Simulation summary

## lithium orthotantalate in P2/c, neutral vacancy on the lithium sublattice (VLi) (site 4 of 6), 48-site supercell
HSE results
calculated widest gap near the Fermi level: 4.564 eV
calculated gap between filled and empty levels: 1.341 eV
net spin moment of the cell: 1 μB
largest spin moment on one atom: 0.393 μB
experimental value: undoped Li3TaO4 (alloy, Fm-3m): band gap = 4.65 eV